Simulation summary

crystal, symmetry, functional, result, experiment
CsCl-type TmAu, -, HSEsol, lattice constant a 3.500 Å, a = 3.516 Å (diffraction)
marcasite-type osmium diantimonide, -, DFT (r2SCAN), lattice constant a 5.967 Å; lattice constant b 6.723 Å; c lattice constant 3.243 Å, "a = 5.941, b = 6.687, c = 3.211 Å (diffraction, on the paper's own axes)"
monoclinic Na2In2SiS6, "Cc, No. 9", DFT (r2SCAN), lattice constant a 12.023 Å; lattice constant b 7.901 Å; c lattice constant 12.318 Å; β 108.26 °, -
tetragonal Na3WO4Cl, "P4/nmm, No. 129", DFT-PBE, lattice constant a 7.606 Å; c lattice constant 5.407 Å, "a = 7.518, c = 5.36 Å (293 K, diffraction)"
orthorhombic chromium(III) oxychloride, "Pmmn, No. 59", optB88-vdW, lattice constant a 3.182 Å; lattice constant b 3.869 Å; c lattice constant 7.731 Å, a = 3.179 Å (on the paper's own axes)
orthorhombic strontium tetraborate, "Pmn21, No. 31", optB86b-vdW, lattice constant a 10.733 Å; lattice constant b 4.438 Å; c lattice constant 4.250 Å, "a = 10.706, b = 4.431, c = 4.237 Å (diffraction, on the paper's own axes)"
L12 ZrRh3, -, PBE0, lattice constant a 3.911 Å, "a = 3.928 Å (Cu3Au-type, zirconium-rich end of homogeneity range)"
cubic BaTiO3, Pm-3m, SCAN, lattice constant a 3.989 Å, "a = 4.01 Å (cubic perovskite, just above 120 C)"